crystal & symmetry & system & experimental value & method & remark & result \\
\hline
Au2AgIn & P3m1, trigonal & - & - & SevenNet-l3i5 (machine-learned potential) & - & elastic tensor component C44 14.18 GPa; Poisson's ratio (Hill) 0.468 \\
ZrTi3TaN5 & I4mm, tetragonal & - & - & MACE-MPA-0 (machine-learned potential) & - & elastic tensor component C44 89.92 GPa \\
HfZr2SiO8 & I-42m, tetragonal & - & - & PET-OMat-S (machine-learned potential) & - & elastic tensor component C44 18.76 GPa; Poisson's ratio (Hill) 0.394 \\
La2PN & P4/mmm, tetragonal & - & - & PET-OMat-S (machine-learned potential) & - & elastic tensor component C44 40.71 GPa \\
Cs2LuTa2O8 & P4/mmm, tetragonal & - & - & SevenNet-0 (machine-learned potential) & - & elastic tensor component C44 4.34 GPa; Poisson's ratio (Hill) 0.332 \\
Ge2SnC3 & P3m1, trigonal & - & - & MACE-MPA-0 (machine-learned potential) & - & elastic tensor component C44 53.36 GPa; Poisson's ratio (Hill) 0.286; calculated Vickers hardness (empirical relation) 10.32 GPa; aggregate compressional wave velocity VP 6.203 km/s; polycrystalline transverse sound velocity 3.393 km/s; elastic Debye temperature θD 467.6 K \\
CsPbCl2Br perovskite & P4/mmm, tetragonal & - & - & SevenNet-l3i5 (machine-learned potential) & - & elastic tensor component C44 4.09 GPa; Poisson's ratio (Hill) 0.314; aggregate compressional wave velocity VP 2.719 km/s; polycrystalline transverse sound velocity 1.415 km/s; elastic Debye temperature θD 138.3 K \\
Mg3Sb2 & P-3m1 & on the lattice of Mg3Bi2 & unstrained Mg3Sb2 (P-3m1): longitudinal speed of sound = 3.79 km/s, transverse speed of sound = 1.98 km/s, Debye temperature = 241 K (single crystal, calorimetric, T^3 term of low-temperature heat capacity) & LDA & - & elastic tensor component C44 10.12 GPa; Poisson's ratio (Hill) 0.331; aggregate compressional wave velocity VP 3.676 km/s; polycrystalline transverse sound velocity 1.847 km/s; elastic Debye temperature θD 205.1 K \\
TaMoW2 & F-43m, cubic & - & - & PBEsol & - & elastic tensor component C44 113.5 GPa; Poisson's ratio (Hill) 0.306; aggregate compressional wave velocity VP 5.230 km/s; polycrystalline transverse sound velocity 2.767 km/s; elastic Debye temperature θD 365.4 K \\
In4P3Sb & P3m1, trigonal & in the In4As3Sb lattice & - & GFN1-xTB (tight binding) & - & elastic tensor component C44 13.57 GPa \\
BiRuAl2O6 & R3, rhombohedral & - & - & SevenNet-0 (machine-learned potential) & - & elastic tensor component C44 56.59 GPa; Poisson's ratio (Hill) 0.316; aggregate compressional wave velocity VP 5.548 km/s; polycrystalline transverse sound velocity 2.877 km/s; elastic Debye temperature θD 437.4 K \\
half-Heusler MgCuSn & - & - & - & PBEsol & - & elastic tensor component C44 40.21 GPa; Poisson's ratio (Hill) 0.271; aggregate compressional wave velocity VP 4.609 km/s; polycrystalline transverse sound velocity 2.582 km/s; elastic Debye temperature θD 318.4 K \\
Fe2Co3Pd3 & R-3m, rhombohedral & - & - & SevenNet-0 (machine-learned potential) & - & elastic tensor component C44 28.34 GPa \\
Ga5Al2SbAs6 & R3m, rhombohedral & - & - & GFN1-xTB (tight binding) & - & elastic tensor component C44 21.89 GPa; Poisson's ratio (Hill) 0.343; calculated Vickers hardness (empirical relation) 3.132 GPa; aggregate compressional wave velocity VP 4.245 km/s; polycrystalline transverse sound velocity 2.077 km/s; elastic Debye temperature θD 240.7 K \\
CaSnS2 & R-3m, rhombohedral & - & - & SevenNet-0 (machine-learned potential) & - & elastic tensor component C44 31.84 GPa \\
HfSiC2 & P63mc & - & - & MACE-MPA-0 (machine-learned potential) & doubtful: it relaxed to a cell whose proportions differ from the given one's by over 8% & elastic tensor component C44 45.50 GPa \\
fluorite-type Al2Pt & - & - & - & r2SCAN & - & elastic tensor component C44 50.30 GPa; Poisson's ratio (Hill) 0.359; aggregate compressional wave velocity VP 5.018 km/s; polycrystalline transverse sound velocity 2.353 km/s; elastic Debye temperature θD 306.0 K \\
B2 ScRu & - & - & - & PBE & - & elastic tensor component C44 44.26 GPa; direction-averaged ωp 7.306 eV; orientation-averaged ρλ product 6.385 10⁻¹⁶ Ω m²; Poisson's ratio (Hill) 0.330; aggregate compressional wave velocity VP 5.429 km/s; polycrystalline transverse sound velocity 2.736 km/s \\
Y2InGaO6 & P-6m2, hexagonal & - & - & MACE-MPA-0 (machine-learned potential) & - & elastic tensor component C44 85.35 GPa \\
Nb4BPSe2 & P-3m1, trigonal & - & - & SevenNet-l3i5 (machine-learned potential) & doubtful: it relaxed to a cell whose proportions differ from the given one's by over 8% & elastic tensor component C44 50.15 GPa \\
Sc2GaAlSe6 & R3, rhombohedral & - & - & MACE-MPA-0 (machine-learned potential) & - & elastic tensor component C44 22.95 GPa; Poisson's ratio (Hill) 0.263; aggregate compressional wave velocity VP 4.223 km/s; polycrystalline transverse sound velocity 2.395 km/s; elastic Debye temperature θD 276.2 K \\
PbGe & F-43m, cubic & - & - & PBE & - & elastic tensor component C44 21.24 GPa \\
LuYOsCu & F-43m, cubic & - & - & PBEsol & - & elastic tensor component C44 59.33 GPa; Poisson's ratio (Hill) 0.314; aggregate compressional wave velocity VP 4.028 km/s; polycrystalline transverse sound velocity 2.099 km/s; elastic Debye temperature θD 263.2 K \\
Cd2HgTe3 & P3m1, trigonal & - & - & PBEsol & - & elastic tensor component C44 11.81 GPa; Poisson's ratio (Hill) 0.352; aggregate compressional wave velocity VP 3.027 km/s; polycrystalline transverse sound velocity 1.444 km/s; elastic Debye temperature θD 148.8 K \\
VNbC & P3m1, trigonal & - & - & PET-OMat-S (machine-learned potential) & - & elastic tensor component C44 55.46 GPa; Poisson's ratio (Hill) 0.339; aggregate compressional wave velocity VP 6.679 km/s; polycrystalline transverse sound velocity 3.300 km/s; elastic Debye temperature θD 473.5 K \\
Tl2As2TiS6 & P-3, trigonal & - & - & PET-MAD-S 1.6 (machine-learned potential) & - & elastic tensor component C44 9.77 GPa; Poisson's ratio (Hill) 0.287; aggregate compressional wave velocity VP 3.273 km/s; polycrystalline transverse sound velocity 1.788 km/s; elastic Debye temperature θD 203.5 K \\
BaCd2Sb2 & P-3m1 & - & - & PBE & - & elastic tensor component C44 7.40 GPa; Poisson's ratio (Hill) 0.342; aggregate compressional wave velocity VP 3.152 km/s; polycrystalline transverse sound velocity 1.545 km/s; elastic Debye temperature θD 161.5 K \\
NaAuAs & P63/mmc & - & - & PET-MAD-S 1.6 (machine-learned potential) & - & elastic tensor component C44 7.52 GPa; Poisson's ratio (Hill) 0.360; aggregate compressional wave velocity VP 2.970 km/s; polycrystalline transverse sound velocity 1.389 km/s; elastic Debye temperature θD 162.3 K \\
Ni2PI & P-6m2, hexagonal & - & - & PET-OMat-S (machine-learned potential) & - & elastic tensor component C44 5.30 GPa \\
palladium & Fm-3m, cubic & - & C44 = 71.7 GPa (single crystal, 300 K, adiabatic) & PBEsol & - & elastic tensor component C44 75.01 GPa \\
YSc3B4O12 & R32 & - & - & MACE-MPA-0+D3(BJ) (machine-learned potential) & - & elastic tensor component C44 37.36 GPa \\
InAlO3 & R32, rhombohedral & - & - & SevenNet-l3i5+D3(BJ) (machine-learned potential) & - & elastic tensor component C44 82.63 GPa; Poisson's ratio (Hill) 0.307; aggregate compressional wave velocity VP 7.296 km/s; polycrystalline transverse sound velocity 3.852 km/s; elastic Debye temperature θD 581.7 K \\